| Crystal | Space group | Case | expt. | Method | Remark | Result |
|---|---|---|---|---|---|---|
| intermetallic LaAuAl3 (1 0 0) surface | I4mm | film thickness 8.8 Å | - | DFT-PBEsol | - | work function 4.07 eV |
| TaW5Mo2 | Pm | neutral W vacancy (next to 2 Mo, 2 Ta and 4 W), 32-atom cell, from the pure elements | - | r2SCAN+D3(BJ)-ATM | doubtful: it includes the strain energy of another functional's geometry | formation energy 4.31 eV |
| cubic SrCl2 | - | - | formation enthalpy -828.4 kJ/mol (298 K) | DFT-PBE | - | formation energy -2.69 eV/atom |
| perovskite KMgF3 | Pm-3m | - | - | PBE+D3(BJ) | - | mean electron effective mass 0.52 m_e |
| Ga4AlPAs4 (1 0 0) surface | I-4m2 | film thickness 6.0 Å | - | hybrid DFT (HSE06) | - | electron affinity 4.74 eV |
| Mg3B2S6 | Pnnm | - | - | DFT-PBE | - | computed band gap 1.79 eV |
| intermetallic TaW (1 0 0) surface | Cmmm | film thickness 4.9 Å | - | DFT-PBE | - | density of states within about 0.2 eV of the Fermi level 1.338 states/eV per atom |
| niobium molybdenum sulfide NbMoS4 | Cm | two-dimensional structure, 3-layer stack | - | DFT (LDA) | - | computed band gap 0.00 eV |
| α-Si3N4 | P31c | substitutional sulfur impurity at the nitrogen site (site 4 of 4), substituted fraction x = 1/16 | - | PBE+D3(BJ) | doubtful: it includes the strain energy of another functional's geometry | substitution energy 4.52 eV |
| intermetallic Ta2WMo2 (0 1 0) surface | Fmmm | film thickness 4.6 Å | - | DFT-PBEsol | - | surface energy 2.98 J/m2 |
| epsilon-FeSi-type NiSi (0 0 1) surface | - | film thickness 6.8 Å | - | DFT-PBE | - | surface energy 0.87 J/m2 |
| 4H-ZnS | - | substitutional gallium impurity at the zinc site (site 1 of 2), substituted fraction x = 1/16 | - | DFT-PBEsol | doubtful: the moment doesn't fit the electron count, so bands are partly filled on this k-mesh | net spin moment of the cell 0.667 μB; largest spin moment on one atom 0.138 μB |
| ZrSiO4 (1 0 0) surface | I-4m2 | film thickness 3.7 Å | - | DFT-PBE | - | computed smallest direct gap 4.068 eV |
| ZnSnCTe (11-20) surface | R3m | film thickness 5.7 Å | - | DFT-PBEsol | - | surface energy 0.41 J/m2 |
| AlSb | F-43m | - | bulk modulus 58.2 GPa | PET-OMAD-S+D3(BJ) (machine-learned potential) | - | bulk modulus 56 GPa |
| vanadium sulfide VS2 | P-3m1 | two-dimensional structure, 2-layer stack | - | PBE+D3(BJ) | - | mean distance to the nearest neighbour 2.332 Å; height between the outermost atoms 8.591 Å; mean spacing of the layers 5.631 Å |
| La2Pt3AuSn2Si2 | C2 | - | - | PET-OMat-S (machine-learned potential) | - | volume 21.9 Å³/atom |
| Hf3S5Te | R3 | - | - | PBE+D3(BJ) | - | formation energy -1.54 eV/atom |
| Si2N2O | Cmc21 | (010) surface, 11.1 Å film | - | HSE06@PBE | - | computed band gap 4.53 eV |
| Sn3PtSe8 | P2/m | Nb substituting for Sn (site 3 of 3), 1 in 6 | - | DFT (LDA) | doubtful: it includes the strain energy of another functional's geometry | substitution energy -1.18 eV |
| Bi2Sb2SeTe5 | - | neutral tellurium antisite on the bismuth site in a sheet, 20-atom host supercell | - | DFT (LDA) | doubtful | net spin moment of the cell 0.000 μB; largest spin moment on one atom 0.000 μB |
| B2NAs (0 1 0) surface | C2/m | film thickness 5.3 Å | - | DFT-PBE | - | electron affinity 4.96 eV |
| cobalt boride CoB | Pnma | substitutional nickel impurity at the cobalt site, substituted fraction x = 1/16 | - | DFT-PBEsol | - | density of states within about 0.4 eV of the Fermi level 0.300 states/eV per atom |
| SnSi4C5 | P3m1 | Bi substituting for Sn, 1 in 4 | - | r2SCAN+rVV10 | - | computed widest gap near the Fermi level 0.325 eV; computed gap between filled and empty levels 0.325 eV |